Simulation summary

As measured, TiN (Fm-3m) at ambient pressure has a volume of 9.49 Å³/atom (diffraction). Calculations on TiN (at a pressure of 1.5 GPa) with PET-MAD-S 1.6 (machine-learned potential) yield a volume of 9.5 Å³ per atom.
With LAK, we obtain for NbSiC₂ [R3m] (remark: doubtful: it includes the strain energy of another functional's geometry) a formation energy of 0.06 eV per atom.
Calculations on VCl₂ [Fm3̄m] with LDA yield a net magnetic moment of 1.00 μB per atom.
With PBEsol, we obtain for defect chalcopyrite Ga₂CdSe₄ [I4̄] a hole mass (harmonic mean over directions) of 0.273 m_e, a shear modulus (Hill average) of 20.30 GPa, a Young's modulus (Hill average) of 51.35 GPa, an elastic constant C11 of 52.80 GPa and an elastic constant C12 of 23.08 GPa.
When unstrained ZnS (P63mc) is measured, the hole mass is 1.4 m_e (along c, top). Calculations on wurtzite ZnS [P6₃mc] (+1% equibiaxial strain in (0001)) with PBEsol yield a hole mass (harmonic mean over directions) of 0.398 m_e, an energy relative to the unstrained cell of 1.499 meV/atom and a mean in-plane stress, positive in tension of 1.536 GPa.
With PET-OMat-S (machine-learned potential), we obtain for alpha-Hf (shear strain of +6.75% between the [11̄00] and [112̄0] directions) an energy relative to the unstrained cell of 18.59 meV/atom and a shear stress of 3.695 GPa.
Calculations on VTiGe₂ [P4/mmm] with r2SCAN yield a density of states within about 0.2 eV of the Fermi level of 0.835 states/eV per atom and a mean Fermi velocity of 2.616 10⁵ m/s.
Calculations on SnSi3 [P3m1] (+1% biaxial strain in the (0001) plane) with r2SCAN yield a calculated band gap of 0.21 eV.
Calculations on half-Heusler PtHfGe (uniaxial strain ε = +1.6% along [001]) with r2SCAN yield a volume of 19.3 Å³ per atom.
Experimentally, SnS (Pnma) has a formation enthalpy of -100 kJ/mol (298 K). With PBEsol, we obtain for SnS [P4₂/mmc] a formation energy of -0.18 eV per atom.
Experimentally, GeO2 (P42/mnm) has a volume of 9.26 Å³/atom (diffraction). Calculations on β-cristobalite-type GeO₂ [I4̄2d] with PBEsol (remark: doubtful) yield a volume of 16.1 Å³ per atom.
As measured, C (diamond, Fd-3m) has a band gap of 5.47 eV (undoped). With GW (G₀W₀@PBE), we obtain for C [Fd3̄m] (at a pressure of 8 GPa) a calculated band gap of 5.54 eV.
Calculations on B₂AsSb [R3m] (uniaxial strain ε = +3% along [0001]) with r2SCAN yield a calculated smallest direct gap of 1.665 eV.
In experiments on ZnSe (F-43m), the band gap is 2.7 eV (p-type). Calculations on ZnSe (+2.4% equibiaxial strain in (001), other strain components zero) with HSE06@PBE yield a calculated band gap of 2.08 eV.
Calculations on YScIn2N4 [I-4m2] with r2SCAN yield a calculated band gap of 1.57 eV.
Calculations on ordered Zr₀.₅Ti₀.₅C [P4/mmm] with MS2 yield a density of states within about 0.4 eV of the Fermi level of 0.148 states/eV per atom.
With GFN1-xTB (tight binding), we obtain for Al₂InP₂As [P3m1] a volume of 22.9 Å³ per atom.
Experimentally, unstrained SiC (P63mc) has a volume of 10.34 Å³/atom (diffraction). With PET-OMat-S+D3(BJ) (machine-learned potential), we obtain for wurtzite SiC (-0.5% equibiaxial strain in (101̄0)) a volume of 10.2 Å³ per atom.
Calculations on ZrLi₂N₂ [P3̄m1] with PBEsol on HSE06 bands + spin-orbit coupling yield an electron mobility at 300 K (mean over directions) of 39.45 cm²/(V s), an electron mobility at 300 K (in the basal plane) of 53.66 cm²/(V s), an electron mobility at 300 K (along c) of 11.04 cm²/(V s), an electron mobility at 300 K (in the strained plane, on average) of 53.66 cm²/(V s), an electron mobility at 300 K (normal to the strained plane) of 11.04 cm²/(V s) and a hole mobility at 300 K (mean over directions) of 78.34 cm²/(V s).
With PBEsol, we obtain for L12 Rh₃Ti a bulk modulus of 261 GPa.
With r2SCAN+D3(BJ), we obtain for GeSSe [P3m1] (uniaxial strain ε = -0.5% along [0001]) a volume of 21.1 Å³ per atom.
Calculations on Ag2CuTi [P3m1] with revPBE yield a density of states within about 0.2 eV of the Fermi level of 0.560 states/eV per atom and a mean Fermi velocity of 4.506 10⁵ m/s.
Measurements on NaH (Fm-3m) find a volume of 14.53 Å³/atom (diffraction). Calculations on NaH [Fm-3m] with PBEsol yield a volume of 13.8 Å³ per atom.
With HSE06, we obtain for BAlN₂ [R3̄m] a calculated smallest direct gap of 4.704 eV.